Computed values

With r²SCAN shifted to the HSE06 gap, we obtain for YSeF in Cmcm a refractive index extrapolated to infinite wavelength of 2.17, an electronic part of the relative permittivity (ε_el) of 4.71, a refractive index at 589 nm of 2.27, a long-wavelength birefringence of 0.427, an optical birefringence at 589 nm of 0.529 and an Abbe coefficient of 15. Calculations on Li₂EuSiO₄ in P3₁21, no. 152 with r2SCAN meta-GGA yield an average volume of lithium atoms by Bader partitioning of 3.0 Å3, an average volume of europium atoms by Bader partitioning of 18.1 Å3, an average volume of silicon atoms by Bader partitioning of 2.8 Å3 and an average volume of oxygen atoms by Bader partitioning of 15.7 Å3. Calculations on ordered InI₀.₂₅Br₀.₇₅ in Cmmm, no. 65 with r²SCAN+rVV10 yield an In 5s electron count per atom (filled states) of 1.9, an occupied In 5s band center relative to the valence band maximum of -3.38 eV, an In 5p electron count per atom (filled states) of 0.9, an I 5p electron count per atom (filled states) of 5.2, an occupied I 5p band center relative to the valence band maximum of -3.05 eV and a Br 4p electron count per atom (filled states) of 5.3. Calculations on Ti5As2S in Pbam with r2SCAN meta-GGA yield a bulk modulus B_0 of 146 GPa. With r²SCAN+rVV10, we obtain for K₃Sc₂PaSe₆ in C2/m, no. 12 a volume of 27.0 Å³ per atom. With r2SCAN meta-GGA, we obtain for AgTiF₆ in P-1, no. 2 a volume of 13.8 Å³ per atom. As measured, it has a volume of 14.10 Å³/atom (diffraction). With r2SCAN meta-GGA, we obtain for ordered Hf₀.₅Ti₂.₅In in I4/mmm, no. 139 a magnitude of the Hf spin magnetic moment with spin-orbit coupling of 0.42 Bohr magnetons. Calculations on Li₂AgAlF₆ in R3, no. 146 with r2SCAN meta-GGA yield an in-plane (ab) hole effective mass of 45 m_e and a m*_h,∥c of 32 m_e. With HSE06 hybrid DFT, we obtain for Cs2KCrF6 in Fm-3m a largest absolute integrated magnetization in any Cr atomic sphere of 2.44 Bohr magnetons. Calculations on Ag2NiO2 in C2/m with r2SCAN meta-GGA yield an imaginary part of the dielectric constant due to interband transitions at 3 eV of 8.3 and an imaginary part of the dielectric constant due to interband transitions at 5 eV of 4.0. With r²SCAN+SOC, we obtain for C₄H₃KO₄ in Pbcm, no. 57 an energy separation of the spin-split valence bands of 0.00 meV, a coefficient α of the SOC-induced valence-band spin splitting of 0.00 eV Å, a spin splitting of the conduction band of 0.00 meV and a conduction band spin splitting parameter α_c of 0.00 eV Å. Calculations on MgIr₂Sn in Fm-3m, no. 225 with r2SCAN meta-GGA yield a L* value of 74, an a* coordinate in CIELAB color space of -1, a yellowness (b*) of -2 and a chroma C* of 2. Calculations on La₃Ag₂Zn₂Si₄ in Immm, no. 71 with r2SCAN meta-GGA yield an imaginary part of the dielectric constant due to interband transitions at 3 eV of 14 and an imaginary part of the dielectric constant due to interband transitions at 5 eV of 7.8. With r2SCAN meta-GGA, we obtain for BaPdNpS₃ in P2₁/m, no. 11 an occupied Np 5f band center relative to the Fermi level of -1.02 eV, a S 3p electron count per atom (filled states) of 4.8 and an occupied S 3p band center relative to the Fermi level of -3.38 eV. Calculations on Rb₂PbCdF₆ in Fm-3m, no. 225 with r2SCAN meta-GGA yield an average electron effective mass of 0.71 m_e. With r²SCAN+U shifted to the HSE06 gap, we obtain for KMn(SO₄)₂ in P-1, no. 2 a refractive index extrapolated to infinite wavelength of 1.69, an electronic part of the relative permittivity (ε_el) of 2.87, a refractive index at 589 nm of 1.74, a long-wavelength birefringence of 0.156, an optical birefringence at 589 nm of 0.200 and an Abbe coefficient of 14.